First-principles data

rock salt plutonium monobismuthide | MS1 | D(E) averaged from about 0.2 eV below to about 0.2 eV above EF: 3.378 states/eV per atom | average electron speed at the Fermi level: 0.846 10⁵ m/s | spin polarization ratio near the Fermi energy: 94.39 % | maximum site-projected spin moment: 5.105 Bohr magnetons; vs observed: ordered moment = 0.5 μB (for Pu)